Simulation summary

Q: What does MACE-MPA-0+D3(BJ) (machine-learned potential) give for cubic Ag2O [Pn-3m] (+0.8% biaxial strain in the (001) plane) (remark: without LO-TO splitting)?
A: The highest-frequency Γ mode without LO–TO splitting is 520 cm^-1.
When unstrained Ag2O (Pn-3m) is measured, the highest zone-centre phonon is 540 cm⁻¹ (powder, 300 K, far-infrared absorption).

Task: estimate the GFN1-xTB (tight binding) result for the zirconium platinum selenide ZrPt$_{2}$Se$_{6}$ [P$\bar{3}$m1, no. 164] (remark: doubtful: it relaxed to a cell whose proportions differ from the given one's by over 8%; without LO-TO splitting).
Answer: highest-frequency Γ mode without LO–TO splitting 216 cm^-1

Q: What does PBEsol give for GeSi$_{2}$C$_{3}$ [P6$_{3}$mc, no. 186] (remark: without LO-TO splitting)?
A: The highest-frequency Γ mode without LO–TO splitting is 916 cm^-1.

Task: estimate the MACE-MPA-0 (machine-learned potential) result for ordered Ga$_{0.5}$Al$_{0.5}$P [R3m, no. 160] (remark: without LO-TO splitting).
Answer: highest-frequency Γ mode without LO–TO splitting 417 cm^-1

Task: estimate the PET-OMat-S (machine-learned potential) result for Co$_{5}$Ni$_{2}$SiGe$_{3}$ [P$\bar{6}$m2, no. 187] (remark: without LO-TO splitting).
Answer: highest-frequency Γ mode without LO–TO splitting 383 cm^-1

Q: What does SCAN give for ordered ZnSe$_{0.5}$S$_{0.5}$ [P$\bar{4}$m2, no. 115] ((001) plane strained biaxially by +2%) (remark: doubtful; without LO-TO splitting)?
A: The highest-frequency Γ mode without LO–TO splitting is 277 cm^-1.

Q: What does SevenNet-0 (machine-learned potential) give for the lead tin titanium oxide Pb$_{2}$SnTiO$_{6}$ [Pmm2, no. 25] (remark: without LO-TO splitting)?
A: The highest-frequency Γ mode without LO–TO splitting is 682 cm^-1.

Task: estimate the PBEsol result for hexagonal cadmium(II) selenide ((11$\bar{2}$0) plane strained biaxially by +0.8%) (remark: without LO-TO splitting).
Answer: highest-frequency Γ mode without LO–TO splitting 182 cm^-1

Q: What does PET-OMat-S (machine-learned potential) give for rock-salt RbCl [Fm-3m] (at 1.5 GPa) (remark: without LO-TO splitting)?
A: The highest-frequency Γ mode without LO–TO splitting is 125 cm^-1.
Experimentally, RbCl (Fm-3m) has a highest zone-centre phonon of 118 cm⁻¹ (film, far-infrared transmission).

Task: estimate the PBE result for GeSi3O8 [Cmmm] (-3% biaxial strain in the (010) plane) (remark: without LO-TO splitting).
Answer: highest-frequency Γ mode without LO–TO splitting 949 cm^-1

Task: estimate the PBEsol result for a sheet of HfSSe (+1.6% biaxial strain in its plane) (remark: without LO-TO splitting).
Answer: highest-frequency Γ mode without LO–TO splitting 299 cm^-1

Task: estimate the r2SCAN result for magnesium silicon nitride [R3m, no. 160] (remark: without LO-TO splitting).
Answer: highest-frequency Γ mode without LO–TO splitting 1064 cm^-1
Measurements on MgSiN2 (wurtzite-derived orthorhombic, Pna21) find a highest zone-centre phonon of 1026 cm⁻¹ (powder, Raman).

Task: estimate the LDA result for GaAlNP [R3m] (remark: without LO-TO splitting).
Answer: highest-frequency Γ mode without LO–TO splitting 675 cm^-1

Q: What does PBE give for GeSb$_{2}$S$_{4}$ [I$\bar{4}$m2, no. 119] (remark: without LO-TO splitting)?
A: The highest-frequency Γ mode without LO–TO splitting is 212 cm^-1.

Task: estimate the PET-OMat-S (machine-learned potential) result for the palladium tin antimonide Pd$_{3}$Sn$_{2}$Sb$_{2}$ [Cm, no. 8] (remark: without LO-TO splitting).
Answer: highest-frequency Γ mode without LO–TO splitting 183 cm^-1

Task: estimate the MACE-MPA-0 (machine-learned potential) result for the strontium hafnium titanium oxide Sr$_{3}$HfTi$_{2}$O$_{9}$ [P4/mmm, no. 123] (remark: without LO-TO splitting).
Answer: highest-frequency Γ mode without LO–TO splitting 804 cm^-1